Simulation summary

At the EAM (force field) level, tetragonal PtPb₄ (P4/nbm, no. 125) (at 1.5 GPa) (remark: doubtful: it relaxed to a cell whose proportions differ from the given one's by over 8%) shows an average volume per atom of 28.1 Å³ per atom. Experiment gives PtPb4 (P4/nbm) at ambient pressure a volume of 26.55 Å³/atom (diffraction).
According to GW (G0W0 from PBE), cubic titanium orthosilicate (F4̄3m, no. 216) has a calculated band gap E_g of 7.10 eV.
According to PBE, Nb2Se5 (Cmmm) (remark: doubtful) has a total DOS at the Fermi energy of 0.863 states/eV per atom.
At the PBE level, orthorhombic ordered ZrSi₀.₅Ge₀.₅ (Pmmm, no. 47) shows an electronic DOS in a window of about ±0.2 eV centered on the Fermi energy of 0.426 states/eV per atom and a Fermi velocity averaged over the Fermi surface of 3.936 10⁵ m/s.
According to PBEsol, ScGaAl2N4 (P-42m) has a hole effective mass m_h* harmonically averaged over directions of 2.696 m₀.
At the HSE06@PBE level, orthorhombic GeSi₂N₄ (Imma, no. 74) (+1.6% biaxial strain in the (001) plane) shows a calculated band gap E_g of 3.10 eV.
At the PBE level, orthorhombic YBi₂ (Cmce, no. 64) shows a lattice parameter along the a axis of 6.490 Å, a lattice constant b of 6.372 Å, a unit cell dimension c of 17.88 Å, a crystallographic density D_x of 9.109 g/cc, an average nearest-neighbor distance of 3.186 Å and a minimum first-shell distance around Y of 3.234 Å.
According to PBE, wurtzite ZnSe (P63mc) (-0.8% uniaxial strain along [0001]) has an average volume per atom of 23.5 Å³ per atom. In the lab, unstrained ZnSe (P63mc) shows a volume of 22.39 Å³/atom (diffraction).